Simulation summary

KC3O4N5 (space group P2_1/c, no. 14); r2SCAN; closest O–N contact distance 1.22 angstrom; closest N–N contact distance 1.27 angstrom; closest C–N contact distance 1.34 angstrom; closest C–C contact distance 1.40 angstrom; closest K–O contact distance 2.71 angstrom
Cu7PS6 (space group P213); r2SCAN; E above hull 46 meV atom⁻¹; energy of cohesion 3.72 eV per atom; volumetric mass density 4.99 g/cc
BaYCuCoO5 (space group P4/nmm, no. 129); r²SCAN+U; electron density-of-states effective mass 2.2 mₑ; electron effective density of states (Nc) at 300 K 8.3e+19 cm⁻³; energy offset of the next same-spin conduction band 0.00 eV; effective mass of holes 0.92 mₑ; effective hole mass for density of states calculations 3.6 mₑ; Nv at 300 K 1.7e+20 cm⁻³
RbTl3Cr2Cl9 (space group P-3m1, no. 164); r²SCAN+U+rVV10 shifted to the HSE06 gap; refractive index for 589 nm light polarised normal to the c axis 1.79; refractive index nc at 589 nm 1.69
PbInS2Br (space group P2_1/m, no. 11); r²SCAN+rVV10; ΔHf -0.77 eV per atom
Tl3PbCu2F9 (space group C2, no. 5); r²SCAN+U; average Bader volume per Tl atom 27.6 Å^3; average Bader volume per Pb atom 21.0 Å^3; average Bader volume per Cu atom 9.1 Å^3; average Bader volume per F atom 13.9 Å^3
Sc2Hf2Sn2N (space group I4/mmm); r2SCAN; unscreened free-carrier plasma energy ħω_p 2.85 eV; minimum unscreened ħω_p over polarizations 2.70 eV; energy of the lowest-lying plasmon 15.24 eV; solar absorptance of an opaque sample 50 %; VLT (10 nm film) 27 %; spectral width of the hyperbolic regime 0.00 eV
BaCuSi2O6 (space group I41/acd); r²SCAN shifted to the HSE06 gap; threshold energy for direct absorption of 1 per micrometer 4.25 eV; computed optical absorption onset relative to Eg 0.00 eV; threshold energy for direct absorption of 10 per micrometer 4.25 eV; α_direct at λ = 589 nm 0.00 per μm; η_max of an ideal 0.5 μm thick solar cell (direct transitions only) 0.0 %
C18H18GeSn (space group P-1, no. 2); r²SCAN+rVV10; ΔHf 0.07 eV per atom
MnSc2CrO6 (space group P2_1/c, no. 14); HSE06; maximum magnitude of the atomic-sphere moment μ(Mn) 3.30 μB; maximum magnitude of the atomic-sphere moment μ(Cr) 2.42 μB
LiMn(CO3)(SO4) (space group P21); r²SCAN+U; average volume per atom 12.9 Å^3/atom
C12H8Cl2CuN4 (space group P2_1/c, no. 14); r²SCAN+rVV10 shifted to the HSE06 gap; long-wavelength limit of the optical refractive index n∞ 1.79; electronic dielectric constant 3.19; index of refraction n for 589 nm light 1.83; long-wavelength birefringence 0.284; birefringence (λ = 589 nm) 0.304; Abbe value 27
TaRh2Pt (space group P4/mmm, no. 123); r2SCAN; bulk resistivity times mean free path along the axis where the product is largest 11.9 ×10⁻¹⁶ Ω m²
Pt3Cu2 (space group P-3m1); r2SCAN; DOS(EF) 0.74 per eV per atom
Ir2MoAl (space group P4/mmm); r2SCAN; lightness in the CIE L*a*b* color space 83; CIE 1976 a* coordinate -4; CIE 1976 b* coordinate 5; colour coordinate C* (CIELAB) 6
CrNb3S6 (space group P6_322, no. 182); r2SCAN; compression modulus 90 GPa
Cr2C (space group P-31m, no. 162); r2SCAN (remark: With all its spins parallel, the crystal lies 104 meV per spin above this order in r2SCAN, which is far less than in the model. So its spins don't follow the model, and none of these values can be relied on); mean combined spin moment of each Cr atom and the polarization it induces 1.9 μB
Ta5Ru3 (space group Cmmm); r2SCAN; ΔHf -0.36 eV per atom
SrTiTeO6 (space group P312, no. 149); r2SCAN; splitting of the top two valence bands 0.18 eV
Mg14ZnGa (space group P-6m2); r2SCAN; closest Mg–Mg contact distance 3.07 angstrom; closest Mg–Zn contact distance 3.07 angstrom; closest Mg–Ga contact distance 3.09 angstrom
Sm2Sn2O7 (space group Fd-3m, no. 227); r2SCAN; compression modulus 185 GPa [experiment: bulk modulus = 194 GPa (polycrystal, ultrasonic resonance)]
Y2PtSe (space group R3m, no. 160); r²SCAN+rVV10; closest Y–Pt contact distance 2.80 angstrom; closest Y–Se contact distance 3.02 angstrom
Zr6SnBi (space group Amm2, no. 38); r2SCAN; real part of the dielectric function at 633 nm 1.5; imaginary part of the dielectric function at 633 nm 23
Ta4NbMn (space group P4/mmm, no. 123); r2SCAN; elastic constant C11 331 GPa; elastic constant C12 156 GPa; elastic constant C13 154 GPa; elastic constant C33 300 GPa; elastic constant C44 75.0 GPa; elastic constant C66 65.8 GPa
RhBi3Te (space group P2_1/m, no. 11); r²SCAN+rVV10; average Bader volume per Rh atom 18.9 Å^3; average Bader volume per Bi atom 28.9 Å^3; average Bader volume per Te atom 39.6 Å^3
Mg2Pd4AuTe (space group R-3m); r2SCAN; lightness in the CIE L*a*b* color space 73; CIE 1976 a* coordinate 2; CIE 1976 b* coordinate -2; colour coordinate C* (CIELAB) 3
Mo4GaGeC2 (space group P-6m2, no. 187); r2SCAN; intraband plasma frequency 5.03 eV; vF,rms 5.06 ×10⁵ m/s; resistivity–mean free path product (ρλ) 10.2 ×10⁻¹⁶ Ω m²; min. plasma freq. 3.44 eV; ωp,max 5.67 eV; ρλ product along the best axis 8.01 ×10⁻¹⁶ Ω m²
ZnIrF6 (space group P-31c, no. 163); r2SCAN; Néel temperature TN 2.5 K; mean-field ordering temperature 11 K; θCW -10 K; bandwidth of spin-wave excitations 6.0 meV; fastest spin-wave speed 3.9 km/s; slowest spin-wave velocity vsw 0.50 km/s
LaPd6B (space group R-3m, no. 166); r2SCAN; average Bader charge of La 1.66 e; average Bader charge of Pd -0.34 e; average Bader charge of B 0.37 e
Rb4TiO4 (space group P-1, no. 2); r2SCAN; hole effective mass mh* at 10° from [010] 4.1 mₑ; effective mass of holes in a direction inclined at 17° to [1−11] 9.0 mₑ; effective mass of holes in a direction inclined at 10° to [10−1] 27 mₑ
LiSrPO4 (space group P61); r2SCAN; band-gap shift per unit pressure 74.2 meV/GPa; computed band-gap deformation potential dE_g/d ln V -5.53 eV; computed aV (lowest direct gap) -5.37 eV; bulk modulus 74.5 GPa
Hf5FeZn4 (space group P4/mmm); r2SCAN; occupation n_5d per Hf atom 3.5; centroid of the occupied Hf 5d PDOS (EF = 0) -2.10 eV; occupation n_3d per Fe atom 6.9; centroid of the occupied Fe 3d PDOS (EF = 0) -1.84 eV; occupation n_3d per Zn atom 9.9; centroid of the occupied Zn 3d PDOS (EF = 0) -7.45 eV